First-principles data

Formula	Symmetry	System	Theory	Remark	Result	observed
Li2GeF6	P-31m	-	DFT-LDA	-	⟨ε∞⟩ 2.185; n_avg (long-wavelength limit, mean over directions) 1.478; birefringence Δn (ne − no) 0.001	-
As2CdGeIn2Sb2	Fmm2	-	DFT-LDA	-	volume 29 Å3/atom	-
Ba5OSb2Se	P4/mmm	-	WC	doubtful: it includes the strain energy of another functional's geometry	enthalpy of formation -1.6 eV atom⁻¹	-
scandium(III) selenide	R-3m	-	DFT-LDA	-	me* 0.47 m_0	-
Pt3Ru	Cmmm	-	DFT-LDA	-	computed band-gap energy 0.0 eV	-
RhW	Pmma	-	DFT-LDA	-	density of states N(E) averaged over approximately EF ± 0.2 eV 0.741 states/eV per atom; average vF 5.014 10⁵ m/s	-
cubic BAs	F-43m	+2% uniaxial strain along [001], other dimensions held	WC	-	computed band-gap energy 1.0 eV	unstrained BAs (zincblende, F-43m): band gap = 1.83 eV (single crystal, UV-Vis transmission)
AsCl4Sb3Te4	Cm	-3% biaxial strain parallel to (001)	DFT-LDA	-	lowest zone-center optical phonon frequency (negative if imaginary) 41.21 1/cm	-
AlNi2Pt2	C2/m	-	GGA-PBEsol	-	density of states N(E) averaged over approximately EF ± 0.4 eV 1.108 states/eV per atom; maximum phonon frequency at Γ (simulation cell) 333.3 1/cm; enthalpy of mixing ΔH_mix from the I4/m end members Ni4Al and Pt4Al -73.57 meV per atom	-
LaRhP	P63/mmc	-	r²SCAN	-	isotropically averaged Drude plasma energy 4.509 eV; intraband plasma frequency ωp (E ∥ ab) 5.303 eV; c-axis Drude plasma frequency 2.183 eV; direction-averaged ρλ 12.57 10⁻¹⁶ Ω m²; product of resistivity and electron mean free path in the ab plane 9.747 10⁻¹⁶ Ω m²; ρλ figure of merit for c-axis transport 29.81 10⁻¹⁶ Ω m²	-
RbSrCaO6I	R3	-	r²SCAN	doubtful: two programs disagree under PBEsol	birefringence Δn (ne − no) 0.026	-
HfS6Se2Sn3	R-3m	-	GW (G0W0@r2SCAN)	-	computed band-gap energy 1.4 eV	-
CoCu8	I4/mmm	-	r2SCAN+rVV10	-	magnetic moment 0.2 μB per atom	-
F5Na2Sc	Immm	6 GPa	RS-DDH+SOC	-	computed minimum direct energy gap 11.69 eV	-
I6LiNaSn2	R3	-	HSE	-	computed minimum direct energy gap 2.497 eV; hole effective mass (harmonic mean over directions) 0.457 m_0; GH 4.32 GPa; Hill-averaged Young's modulus 11.01 GPa; C11 13.69 GPa; C12 6.45 GPa	-
PtSeTe	P-3m1	-	GGA-PBEsol	-	density of states N(E) averaged over approximately EF ± 0.2 eV 0.403 states/eV per atom	-